DFT results

1. YCrO4 (I41/a), +1% biaxial strain in the (001) plane: PW91 density of states N(E) averaged over approximately E_F ± 0.4 eV 0.354 states/eV per atom, spin polarisation of the electronic states near the Fermi level 94.22 %, highest spin moment of any atom 0.913 Bohr magnetons
2. Sr3TiMoO7 (I4mm, tetragonal), +3% (100) biaxial strain: PBE density of states N(E) averaged over approximately E_F ± 0.4 eV 0.236 states/eV per atom, strain energy per atom 20.36 meV/atom, average in-plane stress (σ_xx + σ_yy)/2 (tensile > 0) 7.865 GPa
3. CuCdO2 (P4/nmm): SCAN density of states N(E) averaged over approximately E_F ± 0.4 eV 0.401 states/eV per atom
4. CdSn2Se2Te (C2, monoclinic), ordering with C2 symmetry, 50% of pairs unlike: WC density of states N(E) averaged over approximately E_F ± 0.4 eV 0.172 states/eV per atom
5. PtFe (R-3m, rhombohedral), -1% (0001) biaxial strain: PBEsol (remark: not the ground state) density of states N(E) averaged over approximately E_F ± 0.4 eV 1.200 states/eV per atom, highest spin moment of any atom 2.422 Bohr magnetons, average in-plane stress (σ_xx + σ_yy)/2 (tensile > 0) -5.267 GPa; vs expt.: unstrained PtFe (P4/mmm): ordered moment 2.8 μB (for Fe)
6. NbW3Se8 (P-6m2, hexagonal), +3% (0001) biaxial strain: LAK density of states N(E) averaged over approximately E_F ± 0.4 eV 0.215 states/eV per atom
7. Ba2AuInCl8 (P4mm), at 2 GPa: r2SCAN (remark: doubtful) density of states N(E) averaged over approximately E_F ± 0.4 eV 0.163 states/eV per atom
8. NbMo3SSe7 (P3m1): rev-vdW-DF2 density of states N(E) averaged over approximately E_F ± 0.4 eV 0.214 states/eV per atom
9. Ti4V3N7 (C2/m): LDA density of states N(E) averaged over approximately E_F ± 0.4 eV 0.490 states/eV per atom
10. MnSe2 (Pa-3): PBEsol density of states N(E) averaged over approximately E_F ± 0.4 eV 0.765 states/eV per atom, spin polarisation of the electronic states near the Fermi level -86.44 %, highest spin moment of any atom 1.132 Bohr magnetons; vs expt.: MnSe2 (cubic, Pa-3): ordered moment 5 μB (for Mn, 4.2 K)
11. Ga2AlN2P (P3m1, trigonal), -1.5% (0001) biaxial strain: optB88-vdW density of states N(E) averaged over approximately E_F ± 0.4 eV 0.079 states/eV per atom
12. Ga6N3P2As (P3m1, trigonal): revTPSS density of states N(E) averaged over approximately E_F ± 0.4 eV 0.073 states/eV per atom
13. TaSi5C6 (P3m1, trigonal), (11-20) plane strained biaxially by -2.4%, remaining dimensions unchanged: LAK density of states N(E) averaged over approximately E_F ± 0.4 eV 0.140 states/eV per atom
14. spinel FeCr2S4, external pressure of 10 GPa: LAK density of states N(E) averaged over approximately E_F ± 0.4 eV 0.374 states/eV per atom, spin polarisation of the electronic states near the Fermi level 99.70 %, highest spin moment of any atom 3.383 Bohr magnetons; vs expt.: FeCr2S4 (Fd-3m) at ambient pressure: ordered moment 4.2 μB (powder, for Fe, neutron diffraction)
15. WTa3S7Se (P3m1, trigonal): PBE+D3(BJ) (remark: doubtful) density of states N(E) averaged over approximately E_F ± 0.4 eV 0.479 states/eV per atom
16. MnPdGe (P-62m, hexagonal), spin-polarized, FM: revPBE density of states N(E) averaged over approximately E_F ± 0.4 eV 0.429 states/eV per atom, spin polarisation of the electronic states near the Fermi level -42.07 %, highest spin moment of any atom 3.468 Bohr magnetons